Computed values

Sc2O3 [R-3c]; PBE0; computed largest gap near E_F 6.825 eV; computed occupied-unoccupied gap 6.825 eV; vs experiment: Sc2O3 (Ia-3): band gap 6.0 eV (approximate)
rock-salt CaO [Fm-3m], (110) surface, 13.7 Å film; r2SCAN; electron affinity χ 1.1 eV; vs experiment: CaO (Fm-3m): electron affinity 0.8 eV (approximate)
monoclinic barium bismuthate [C2/m], N(O) (3-fold site), 4.17% N; PBE; DOS within ~0.4 eV of E_F 0.142 states/eV per atom
In6Se5S [Cm], ultrathin sheet, 2 layers; HSE06@PBE (remark: doubtful); electron affinity χ 4.4 eV
Bi2Sb2STe5 [Pm], Cl(S), 1 in 4; r2SCAN+D3(BJ); a 7.401 Å; unit cell dimension b 4.351 Å; lattice constant c 10.51 Å; mean distance between the dopant and its 3 nearest neighbours 3.012 Å; change in cell volume per atom 0.465 %
gamma-lithium aluminum oxide(001) surface, 6.3 Å film; rigid-ion Morse (force field); E_surf 2.0 J/m2
Al4PAsSb2 [Cm], (010) surface, 8.3 Å film; HSE06; computed minimum vertical band gap 1.887 eV
In2GaAl3P6 [Cm], neutral Al vacancy (site 1 of 2), 36-atom cell; HSEsol (remark: doubtful: the moment doesn't fit the electron count, so bands are partly filled on this k-mesh); computed largest gap near E_F 1.205 eV; computed occupied-unoccupied gap 0.000 eV; total spin moment m_s of the cell 1.5 Bohr magnetons; largest single-site spin moment (m_max) 0.331 Bohr magnetons
In2GaAl2As5(11-20) surface [R3m], 4.1 Å film; PBEsol+D3(BJ); VBM depth below vacuum 5.3 eV
Sn3Se2Te(100) surface [Immm], 4.4 Å film; r2SCAN; computed energy gap 0.9 eV
tetragonal SrHfO3 [I4/mcm]; PBE; a 5.789 Å; lattice constant c 8.350 Å
GaAl3N4 [Cm]; HSE06@PBE; computed energy gap 4.8 eV; vs experiment: Al0.75Ga0.25N (alloy, wurtzite, P63mc): band gap 5.25 eV (film, 300 K, deep-UV photoluminescence)
Li2CaAg3 [P-3m1]; r2SCAN; bulk elastic modulus 41 GPa
TiSn3S4Se4 [Cm], P(S) (site 2 of 3), 1 in 8; PBEsol; ΔE_sub 1.5 eV
Pt3NiAl6(11-20) surface [P3m1], 8.3 Å film; PBE (remark: doubtful: it includes the strain energy of another functional's geometry); E_surf 1.5 J/m2
SnSiO4 [C2]; PBE; electron effective mass 0.68 mₑ